Simulation summary

Within N12-SX, PtSnS<sub>2</sub>TeSe [C2/m, No. 12] (uniaxial strain ∥ [010]: -2.4%) is found to have a calculated electronic band gap of 1.32 eV.

Within r²SCAN-L, V2CO [P4/mmm] (remark: not the ground state; doubtful) is found to have a mean atomic volume of 9.4 Å3/atom.

GePb<sub>2</sub>Te<sub>3</sub> [P-3m1, No. 164] was studied in LDA, where its conduction-band effective mass equals 0.11 m_e.

Mg3BN3 [P63/mmc] (+3% uniaxial strain along [1-100]) was studied in mBEEF, where its mean atomic volume equals 12.4 Å3/atom. Experimentally, unstrained Mg3BN3 (P63/mmc) has a volume of 12.46 Å³/atom (diffraction).

intermetallic Y<sub>2</sub>Cu<sub>2</sub>Ga [Cmmm, No. 65] was studied in PBEsol, where its near-Fermi-level density of states (DOS, window half-width ≈ 0.2 eV) equals 0.708 states/eV per atom, its G<sub>VRH</sub> equals 28.29 GPa, its VRH-averaged elastic modulus E equals 75.95 GPa, its ν (Hill average) equals 0.343, its aggregate compressional wave velocity V<sub>P</sub> equals 4.277 km s⁻¹ and its transverse elastic wave velocity in the polycrystal equals 2.093 km s⁻¹.

the strontium silver selenide SrAg<sub>2</sub>Se<sub>2</sub> [I4/mmm, No. 139] was studied in SevenNet-0 (machine-learned potential), where its heat of formation equals -0.84 eV atom⁻¹.

Within HSE12s, intermetallic BaRh<sub>2</sub>Sn [R-3m, No. 166] (uniaxial strain ∥ [0001]: -0.75%) is found to have a mean atomic volume of 24.2 Å3/atom.

TaWMo2P4 [Fmm2] was studied in r²SCAN+SOC, where its near-Fermi-level density of states (DOS, window half-width ≈ 0.2 eV) equals 0.382 states/eV per atom.

intermetallic TaVSn<sub>2</sub> [I4mm, No. 107] (at a pressure of 2 GPa) was studied in PET-OMAD-S (machine-learned potential) (remark: without LO-TO splitting), where its highest Γ-point phonon frequency equals 240 cm^-1.

Within r²SCAN+D3(BJ)-ATM, NbTaO<sub>2</sub>I<sub>6</sub> [Cm, No. 8] (remark: doubtful) is found to have a conduction-band effective mass of 5.75 m_e.

Nb2Mo2SSe7 [P3m1] was studied in rVV10 (remark: without LO-TO splitting), where its highest Γ-point phonon frequency equals 388 cm^-1.

Within HSE06, the lithium zinc gallium oxide LiZn<sub>2</sub>GaO<sub>4</sub> [I-42m, No. 121] (using the LiZn<sub>2</sub>AlO<sub>4</sub> cell parameters) is found to have a calculated electronic band gap of 3.66 eV.